compound; space group; functional; remark; result
monoclinic Rb2GdScO4; P2/m; an estimate of Ce³⁺'s light (PBEsol ΔSCF and a learned potential's force constants, scaled to measurement); -; estimated energy of Ce³⁺'s 5d-4f emission 1.86 eV
monoclinic Sc5W2O12; C2/m; PBE0; the magnetic order is undecided; "largest atomic moment 0.16 μB; magnetisation 0.00 T; lead of parallel spins over the best other order -1 meV per magnetic atom"